r2SCAN+SOC run on (101)-oriented tetragonal BaLa2Zn3 surface in P4/mmm, t_film = 14.3 Å finished: DOS near EF (about ±0.2 eV) = 0.937 states/eV per atom
DFT-PBEsol run on (110)-oriented tetragonal Sc4TiIn5 surface in P4/mmm, t_film = 8.8 Å finished: work function φ = 3.84 eV
DFT (LDA) run on Ag2Al in P21/m, (010) surface, 6.0 Å film (remark: doubtful: it includes the strain energy of another functional's geometry) finished: surface formation energy = 1.23 J/m²
HSE12s run on Pd5Au in C2/m, (010) surface, 8.3 Å film (remark: doubtful: it includes the strain energy of another functional's geometry) finished: surface formation energy = 1.43 J/m²
MACE-MPA-0 (machine-learned potential) run on (101)-oriented tetragonal Pd5Ni surface in P4/mmm, t_film = 10.6 Å finished: surface formation energy = 1.69 J/m²
r2SCAN+D3(BJ) run on hexagonal V2TaMoS8 in P-6m2, substitutional iodine on the sulfur site (I_{S}) (site 4 of 4), 1/24 substitution finished: DOS near EF (about ±0.4 eV) = 0.308 states/eV per atom, spin polarization near the Fermi level = -34.23 %, net μ_spin per cell = 6.54 μB, maximum local spin moment = 0.986 μB
DFT-r2SCAN run on orthorhombic SrMgSi in Pnma, substitutional lanthanum on the strontium site (La_{Sr}), 1/16 substitution finished: lattice parameter a = 7.780 angstrom, lattice constant b = 4.588 angstrom, unit cell dimension c = 8.520 angstrom, doped-site bond distance d_avg, averaged over the 16 nearest neighbours = 3.572 angstrom, relative change in volume per atom = -0.128 %
SevenNet-0 (machine-learned potential) run on LiInSi2O6 in C2/c finished: mean atomic volume = 11.7 Å³ per atom; vs expt.: volume = 11.19 Å³/atom (diffraction)
DFT-r2SCAN run on cubic AlSb in F-43m, substitutional platinum on the aluminum site (Pt_{Al}), 1/27 substitution (remark: doubtful) finished: ΔE_sub = 1.34 eV
DFT (LDA) run on rhombohedral CdAt2 in R-3m finished: formation energy = -0.61 eV per atom
DFT-PBEsol run on TaCo2NiSi5 in P3m1 finished: formation energy = -0.51 eV per atom
DFT-PBEsol run on orthorhombic ordered Ba0.75Sr0.25Se0.25Te0.75 in Amm2 (remark: doubtful) finished: conduction-band effective mass = 0.36 m_0